| Compound | Space group | System | lab value | Functional | Remark | Volume per atom [A^3/atom] |
|---|---|---|---|---|---|---|
| Mo2Rh3 | P-3m1 | - | - | DFT (r2SCAN) | - | 15 |
| GaSr3PO7 | P63mc | - | - | MACE-MPA-0 (machine-learned potential) | - | 17 |
| Au3Gd2RbTe5 | Cmcm | - | - | PBE+U | - | 34 |
| Ga2CdS4 | I-4 | - | volume = 22.37 Å³/atom (diffraction) | DFT (LDA) | - | 21 |
| ordered ZnSe0.25Te0.75 | Pm | - | - | DFT (LDA) | - | 26 |
| PtNi3Ge4 | Pm | +0.5% biaxial strain in the (100) plane | - | PET-OMat-S (machine-learned potential) | - | 15 |
| AlZn | R-3m | - | - | DFT (r2SCAN) | - | 15 |
| C15 Al2Sc | Fd-3m | - | - | DFT (PBEsol) | - | 18 |
| MgH4ZnO4 | P2/m | -2.4% biaxial strain in the (100) plane | - | PBE+D3(BJ) | - | 8 |
| beta-pyrochlore W2CsO6 | - | - | - | SevenNet-0 (machine-learned potential) | - | 16 |
| Ga2InSb3 | Imm2 | - | - | DFT (PBEsol) | - | 30 |
| Nb3Ta2Ti3C4 | P3m1 | +3.6% (0001) biaxial strain | - | PET-OMAD-S (machine-learned potential) | - | 14 |
| Pb2BiLiO6 | P4/mmm | - | - | DFT (r2SCAN) | - | 15 |
| GaNd | Cmcm | - | volume = 26.04 Å³/atom (diffraction) | DFT (PBE) | - | 27 |
| Ni | Fm-3m | - | volume = 10.94 Å³/atom (293 K, diffraction) | DFT (PBE) | - | 11 |
| BaPbOS | R3m | +2% uniaxial strain along [0001] | - | RPBE | - | 26 |
| Zn2Cd | P6/mmm | - | - | DFT (PBEsol) | - | 17 |
| MgZnSeTe | Pmm2 | +1.5% biaxial strain in the (001) plane | - | DFT (r2SCAN) | - | 28 |
| CdCu2O4 | Fd-3m | - | - | DFT (LDA) | - | 11 |
| WC-type MoP | - | -1% (10-10) biaxial strain | unstrained MoP (P-6m2): volume = 14.35 Å³/atom (diffraction) | SevenNet-l3i5 (machine-learned potential) | - | 14 |
| WIr2TaO8 | Cmm2 | - | - | DFT (PBEsol) | - | 11 |
| TiV4Si3 | I4/mcm | +3% biaxial strain in the (001) plane | - | DFT (PBE) | - | 14 |
| GaIn2ScN4 | Cm | -1.5% (001) biaxial strain | - | DFT (LDA) | - | 14 |
| hexagonal WN | P-6m2 | +0.8% (0001) biaxial strain | unstrained WN (P-6m2): volume = 10.23 Å³/atom (diffraction) | SevenNet-l3i5 (machine-learned potential) | - | 10 |
| ordered Sn0.5Si0.5O2 | Cmmm | - | - | CHGNet 0.3.0 (machine-learned potential) | - | 10 |
| WZrSe4 | P3m1 | - | - | GFN1-xTB (tight binding) | doubtful: it relaxed to a cell whose proportions differ from the given one's by over 8% | 22 |
| MnTaB4 | Pmmm | - | - | DFT (PBEsol) | - | 8 |
| fluorite ThO2 | - | -1% (001) biaxial strain | unstrained ThO2 (Fm-3m): volume = 14.57 Å³/atom (diffraction) | DFT (PBEsol) | - | 14 |
| ordered Cd0.5Zn0.5Te | P-4m2 | -1% strain applied along the [100] axis | - | bond-order (force field) | - | 31 |
| In4Ag3 | I4/mmm | - | - | DFT (LDA) | - | 20 |
| AlB3N4 | Pmm2 | pressure: 1 GPa | - | DFT (LDA) | - | 9 |
| ordered Sn0.5Ge0.5 | P3m1 | - | - | PET-OMAD-S (machine-learned potential) | - | 29 |